We ran r²SCAN on MgNi2O4 (I41/amd) and found that its largest spin moment on one atom is 0.900 μB. We ran GGA-PBE on CrBr2 (P42/mnm) and found that its largest spin moment on one atom is 3.598 μB. When EuZn2CSe (P3m1, No. 156) (-3% (0001) biaxial strain) is calculated with GGA-PBE, the largest spin moment on one atom is 6.564 μB, the energy relative to the unstrained cell is 14.85 meV/atom and the mean in-plane stress, positive in tension is -4.508 GPa. When LaPrCl6 (P-6) (+2.4% biaxial strain in the (0001) plane) is calculated with HSE06, the largest spin moment on one atom is 1.905 μB. When unstrained Mn2V2O7 (alpha, triclinic, P-1) is measured, the ordered moment is 5.19 μB (single crystal, for Mn, 4 K, single-crystal neutron diffraction refinement). We ran GGA-PBE on β-Mn2V2O7 (C2/m, No. 12) (+2% (100) biaxial strain) and found that its largest spin moment on one atom is 4.249 μB, its energy relative to the unstrained cell is 4.770 meV/atom and its mean in-plane stress, positive in tension is 3.211 GPa. When a two-dimensional (2D) nanosheet of NiPS3 is calculated with MS2 (remark: not the ground state), the largest spin moment on one atom is 1.482 μB. When elpasolite K2NaCrF6 is calculated with PW91, the largest spin moment on one atom is 2.738 μB. When a two-dimensional (2D) nanosheet of Zr2VSe6 is calculated with HSE06, the largest spin moment on one atom is 1.582 μB. Experiment gives unstrained Mn5O8 (C2/m) an ordered moment of 2.4 μB (for Mn, 9 K, neutron powder diffraction). When Mn5O8 (C2/m) (+1% biaxial strain in the (001) plane) is calculated with GGA-PBEsol (remark: doubtful: this method may have relaxed the cell to another structure than the given one), the largest spin moment on one atom is 3.964 μB, the energy relative to the unstrained cell is 1.193 meV/atom and the mean in-plane stress, positive in tension is 2.201 GPa. In the lab, unstrained CeB6 (CaB6 type, Pm-3m) shows an ordered moment of 0.7 μB (for Ce, 1.3 K). When CeB6 (Pm-3m, No. 221) ([111] axis strained uniaxially by +1%) is calculated with PBEsol+D3(BJ), the largest spin moment on one atom is 0.528 μB, the energy relative to the unstrained cell is 0.561 meV/atom and the uniaxial stress, positive in tension is 1.886 GPa. We ran GGA-PBEsol on a sheet of VSe2 (on the lattice of NbSe2) and found that its largest spin moment on one atom is 0.960 μB. We ran GGA-PBEsol on H4Pb2CuO4Cl2 (P4mm) and found that its largest spin moment on one atom is 0.603 μB. When KFeHf2O6 (Amm2, No. 38) is calculated with GGA-PBE, the largest spin moment on one atom is 3.895 μB. When ilmenite-type MnSnO3 (R-3) (-0.75% biaxial strain in the (0001) plane) is calculated with GGA-PBE, the largest spin moment on one atom is 4.431 μB, the energy relative to the unstrained cell is 1.386 meV/atom and the mean in-plane stress, positive in tension is -2.146 GPa. We ran GGA-PBE on Mg5Mn12Ga12 (I-43m, No. 217) and found that its largest spin moment on one atom is 3.130 μB. We ran GGA-PBEsol on M'-DyTaO4 (-1% (010) biaxial strain) and found that its largest spin moment on one atom is 4.844 μB, its energy relative to the unstrained cell is 2.954 meV/atom and its mean in-plane stress, positive in tension is -3.461 GPa.